Formula & Space group & System & Theory & Remark & Result & experiment \\
\hline
NiCo$_{8}$MoTa$_{2}$ & P3m1, no. 156 & - & DFT-PBEsol & - & volume 11.6 Å³ per atom & - \\
BaZrN2 & R-3m & -1.6% biaxial strain in the (10-10) plane & DFT-r2SCAN & - & calculated band gap 0.00 eV & unstrained BaZrN2 (P4/nmm): band gap 1.97 eV (polycrystal, optical absorption edge) \\
Al$_{2}$LuYO$_{6}$ & P$\bar{3}$m1, no. 164 & - & DFT-r2SCAN & - & volume 11.5 Å³ per atom & - \\
AlPt$_{2}$Pd$_{2}$ & I4/mmm, no. 139 & uniaxially strained by +1% along [100] & DFT-PBEsol & - & density of states within about 0.2 eV of the Fermi level 0.992 states/eV per atom; energy relative to the unstrained cell 0.605 meV/atom; uniaxial stress, positive in tension 1.284 GPa & - \\
Mo$_{2}$Ca$_{2}$NO$_{5}$ & P4/mmm, no. 123 & in the Sr$_{2}$Mo$_{2}$NO$_{5}$ lattice & PBEsol+DMFT & - & calculated band gap 0.00 eV & - \\
VNbCu$_{2}$O$_{6}$ & R3, no. 146 & uniaxially strained by -3% along [0001] & DFT-HSE06 & - & calculated smallest direct gap 1.907 eV; energy relative to the unstrained cell 4.003 meV/atom; uniaxial stress, positive in tension -3.501 GPa & - \\
PbSrBa$_{2}$S$_{4}$ & P2/m, no. 10 & - & GLLB-SC & doubtful & electron effective mass 0.54 electron masses & - \\
KCoGaF6 & P312 & - & PET-OMat-S (machine-learned potential) & - & shear modulus (Hill average) 14.70 GPa; Young's modulus (Hill average) 38.78 GPa; Poisson's ratio (Hill average) 0.319; longitudinal speed of sound in a polycrystal 4.110 km/s; transverse speed of sound in a polycrystal 2.119 km/s; elastic Debye temperature 281.1 K & - \\
SrMg2Rh4Si4 & I-42m & at 5 GPa & DFT (LDA) & - & density of states within about 0.4 eV of the Fermi level 0.346 states/eV per atom & - \\
BeCdSiO4 & I-4 & on the lattice of BeCdGeO4 & GW (G0W0 from r2SCAN) & - & calculated smallest direct gap 5.456 eV & - \\
ordered GaTe$_{0.5}$S$_{0.5}$ & P$\bar{3}$m1, no. 164 & P$\bar{3}$m1-type order, 17% pairs of dissimilar atoms & MACE-MPA-0+D3(BJ) (machine-learned potential) & - & energy relative to the P-3m1 order with 0% unlike pairs 2.141 meV/atom & - \\
ZrCrNi4Te6 & Pm & on the lattice of ZrTiNi4Te6 & r2SCAN+rVV10 & doubtful & magnetic moment 0.04 μB per atom & - \\
Ta$_{4}$BC & P4/mbm, no. 127 & - & DFT-PBEsol & without LO-TO splitting & highest zone-center phonon 604 cm⁻¹ & - \\
BaTi2O5 & C2/m & +2.25% shear strain between [100] and [010] & DFT-PBEsol & - & energy relative to the unstrained cell 1.667 meV/atom; shear stress 1.898 GPa & - \\
Fe4Co4PtNi & Amm2 & at 15 GPa & PBEsol+DMFT & - & largest lasting moment of a d shell in the paramagnet 1.729 μB; largest instantaneous moment of a d shell 2.328 μB & - \\
indium(II) sulfide & Pnnm, no. 58 & - & GLLB-SC & - & hole mass (harmonic mean over directions) 0.608 m_e & - \\
UAuP2 & I4/mmm & - & DFT-HSE06 & doubtful & magnetic moment 0.49 μB per atom & - \\
WMo3Se8 & P-6m2 & -2% biaxial strain in the (0001) plane & GW (G0W0 from r2SCAN) & - & calculated smallest direct gap 2.180 eV & - \\
rhenium(VI) fluoride & P$\bar{3}$1m, no. 162 & - & rev-vdW-DF2 & - & magnetic moment 0.14 μB per atom & - \\
Ru$_{3}$WAl$_{2}$Ti$_{2}$ & P4mm, no. 99 & - & DFT-HSE06 & - & formation energy -0.66 eV per atom & - \\
TiInTe$_{2}$ & P4/mmm, no. 123 & - & r2SCAN+SOC & - & magnetic moment 0.51 μB per atom & - \\
LaNi4Ag & F-43m & on the lattice of LaPt4Ag & PBEsol+SOC & - & magnetic moment 0.22 μB per atom & - \\
Mn5Fe & Cmmm & - & DFT-PBEsol & doubtful: two programs disagree under PBEsol & volume 10.6 Å³ per atom & - \\
TaZrSTe$_{3}$ & P3m1, no. 156 & biaxially strained by -3% in the (0001) plane & HSE06+D3(BJ) & - & density of states within about 0.2 eV of the Fermi level 0.533 states/eV per atom; mean in-plane stress, positive in tension -3.392 GPa & - \\